## Pd2Cu2Sn (I4mm, #107)
HISS results
volume: 15.0 Å³/atom

## Ti3Ir (Fm-3m, #225)
LDA results
volume: 14.6 Å³/atom
experimental value: Ti3Ir (Pm-3n): volume 15.64 Å³/atom (diffraction)

## AgPtAs (F-43m, #216)
HSE03+SOC results
volume: 19.2 Å³/atom

## Be5CdTe6 (P31m, #157)
PET-OMAD-S (machine-learned potential) results
volume: 23.8 Å³/atom

## ordered Al0.5In0.5P0.25As0.25Sb0.5 (Cm, #8)
HSE06 results
volume: 27.9 Å³/atom

## MgHg2ZnTe4 (R3m)
r²SCAN+rVV10+SOC results
volume: 32.6 Å³/atom

## scheelite-type NaBiW2O8 (I-4, #82)
PBEsol results
volume: 13.1 Å³/atom

## double perovskite Ba2ScNbO6
HSE06 results
volume: 13.9 Å³/atom